Computed values

PBEsol gives Bi4Sb3Se in Pm a calculated density of 8.721 g cm⁻³, a mean distance to the closest neighbouring atom of 3.024 Å, an a of 7.574 Å, a length of lattice vector b of 4.528 Å, a lattice parameter c of 7.602 Å and a β angle of the conventional unit cell of 110.8 °. EAM (force field) gives Ag2PdAu9 in C2/m (remark: without LO-TO splitting) a highest optical phonon frequency at Γ of 149 1/cm. rev-vdW-DF2 gives Sr4Au3Sb in I4/mmm ((001) plane strained biaxially by +2%, remaining dimensions unchanged) a N(E) within ~0.2 eV of EF of 0.564 states/eV per atom. r2SCAN predicts that ilmenite-type ZnSnO3 has a calculated density of 6.726 g cm⁻³, a mean distance to the closest neighbouring atom of 2.035 Å, an a of 5.310 Å, a lattice parameter c of 14.08 Å and an avg. NN distance at the Zn site (6 neighbors) of 2.163 Å. In the lab, it shows a = 5.284, c = 14.091 Å (ilmenite, powder X-ray diffraction). PBEsol predicts that In2AlB2N5 in Cm has a mh* (harmonic average over directions) of 1.070 m₀. PBEsol predicts that Mg2MoO5 in Cmcm (at 5 GPa) has a CBM effective mass of 1.29 m₀. vdW-DF-cx gives Ga2Se2S in R3m (remark: doubtful: the cells may differ in a second way, such as a distortion that only some of them made, so their differences needn't come from the stated change) an E_form of -0.61 eV/atom. evGW0@r2SCAN predicts that MgRh2S4 in Fd-3m (lattice parameters set to MnRh2S4 values) has a theoretical band gap Eg of 1.63 eV. PBEsol gives NbW2Ge2Si4 in Fmm2 a N(E) within ~0.2 eV of EF of 0.284 states/eV per atom, a Hill-averaged shear modulus GH of 160.0 GPa, a VRH Young's modulus of 380.1 GPa, a Poisson's ratio (Hill) of 0.187, a polycrystalline longitudinal elastic wave velocity vl of 6.679 km/s and an aggregate shear-wave velocity VS of 4.143 km/s. vdW-DF2 gives Mn3Co2Pt3Ni4 in P2/m (shear strain of +1.12% between the [100] and [010] directions) a N(E) within ~0.4 eV of EF of 1.202 states/eV per atom, a spin polarization near the Fermi level of 2.23 % and a highest spin magnetic moment among all atomic sites of 3.260 Bohr magnetons. MACE-MPA-0 (machine-learned potential) predicts that Ir3Pb4 in R-3m has a volume per atom of 23.0 Å³/atom. mBEEF gives Sr3PbS4 in P4/mmm (lattice parameters set to Sr3CaS4 values) a mh* (harmonic average over directions) of 0.254 m₀. rev-vdW-DF2 predicts that VSn3S2Se6 in P3m1 has a net magnetization of 0.09 Bohr magnetons per atom. SevenNet-l3i5 (machine-learned potential) predicts that Ba2Cu2PSbF2 in P4mm has a compression modulus of 58 GPa. MGGAC gives Nb2S5 in Pnma a mh* (harmonic average over directions) of 1.383 m₀. HSE06 gives CrAu2 in I4/mmm (+2.4% uniaxial strain along [001]) a net magnetization of 0.00 Bohr magnetons per atom. r2SCAN gives Rb2LiInH6 in Fm-3m a CBM effective mass of 0.41 m₀. r2SCAN predicts that Pd5Cu3 in P4/mmm (shear strain of +1.5% between the [100] and [001] directions) has a mean distance to the closest neighbouring atom of 2.601 Å, a shortest Pd–X distance (X in the first shell) of 2.600 Å and a maximum first-shell Pd–neighbour separation r_max of 2.812 Å. SOGGA11 predicts that V2Os in P-3m1 has a volume per atom of 14.0 Å³/atom. PET-OMat-S (machine-learned potential) predicts that ordered CsMg0.5Zn0.5P in P-4m2 has a volume per atom of 30.1 Å³/atom. r2SCAN gives SrPdAl2 in P21/m an avg. NN distance at the Pd site (6 neighbors) of 2.574 Å. PET-OMat-S (machine-learned potential) gives Ir3Co2 in I4/mmm a lowest optical phonon frequency at Γ (imaginary shown as negative) of 85.43 1/cm. PBEsol predicts that GdNiSi in I41md has a net magnetization of 2.39 Bohr magnetons per atom. r2SCAN gives ZnGa2SnN4 in Pm an E_form of -0.32 eV/atom. r2SCAN gives orthorhombic AgCNS ((001) in-plane biaxial strain of +3%) an a of 7.148 Å, a length of lattice vector b of 11.59 Å, a lattice parameter c of 3.950 Å, a calculated density of 3.369 g cm⁻³, a mean distance to the closest neighbouring atom of 1.541 Å and a shortest S–X distance (X in the first shell) of 1.647 Å. Measurements on AgCNS (Pnnm) find a = 7.043, b = 11.219, c = 4.083 Å (diffraction, on the paper's own axes). Measurements on unstrained AgCNS (C2/c) find a density of 3.746 g/cm³. PBEsol gives ScGaAl2O6 in P-3m1 (under uniaxial strain of -1.5% in the [0001] direction) a strain energy of 2.049 meV atom⁻¹ and a uniaxial stress (tension positive) of -4.120 GPa. MACE-MPA-0 (machine-learned potential) predicts that wolframite-type ScTaO4 in P2/c has a volume per atom of 12.0 Å³/atom. HSE06+D3(BJ) predicts that C2H3N in P21/c has a lowest optical phonon frequency at Γ (imaginary shown as negative) of 65.25 1/cm. PBEsol predicts that CoPdSi4 in P4/mmm has an elastic stiffness c33 of 211.0 GPa, an elastic stiffness c44 of 73.94 GPa, a Poisson's ratio (Hill) of 0.355, a polycrystalline longitudinal elastic wave velocity vl of 6.534 km/s, an aggregate shear-wave velocity VS of 3.099 km/s and a Debye temperature from elastic constants of 430.9 K. RS-DDH gives C6H2B2Cl2O4 in P-1 a theoretical minimum direct band gap of 6.136 eV. MACE-MPA-0 (machine-learned potential) gives ordered Zn0.2Cd0.2Hg0.6S0.4Te0.6 in Pm ((001) in-plane biaxial strain of +0.5%) a volume per atom of 31.5 Å³/atom. r2SCAN predicts that Al2PoTe2 in Imm2 has a compression modulus of 25 GPa.